At the r²SCAN level, Ir₃TaTi₄ in No. 139 shows a V/N of 15 Å^3/atom.

At the r²SCAN level, Zn₂Hg₅Se₇ in No. 119 shows a V/N of 27 Å^3/atom.

According to r²SCAN+rVV10, AlAgPdHf in No. 216 has a V/N of 17 Å^3/atom.

At the revPBE0 level, In3AlSb4 in Pm shows a V/N of 34 Å^3/atom.

At the optB88-vdW level, scheelite-type barium tungstate in No. 88 (-3% biaxial strain in the (001) plane) shows a V/N of 16 Å^3/atom.

According to r²SCAN, WMoSi2C4 in P3m1 (+1% uniaxial strain along [0001]) has a V/N of 12 Å^3/atom.

According to HSE, Cu₃K₃P₂ in No. 166 (at 2 GPa) has a V/N of 22 Å^3/atom. Measurements on Cu3K3P2 (R-3m) at ambient pressure find a volume of 23.53 Å³/atom (diffraction).

According to PET-OMAD-S+D3(BJ) (machine-learned potential), zirconium disulfide in No. 166 (-0.5% biaxial strain in the (0001) plane) has a V/N of 20 Å^3/atom.

At the r²SCAN+rVV10 level, HgCdSTe in No. 25 shows a V/N of 30 Å^3/atom.

According to GGA-PBEsol, MoLaN₃ in No. 11 has a V/N of 17 Å^3/atom.

According to r²SCAN, CdZn₅S₄Te₂ in No. 8 has a V/N of 23 Å^3/atom.

At the GGA-PBEsol level, Ga₄HgP₄S in No. 160 shows a V/N of 21 Å^3/atom.

According to LDA, MgK₂SiS₄ in No. 121 has a V/N of 22 Å^3/atom.

According to optB88-vdW, AlMo₃ in No. 71 has a V/N of 16 Å^3/atom.

According to MACE-MPA-0 (machine-learned potential), Sb₂O₂S in No. 58 has a V/N of 18 Å^3/atom.

According to HSE, Pd₂Au in No. 225 has a V/N of 19 Å^3/atom.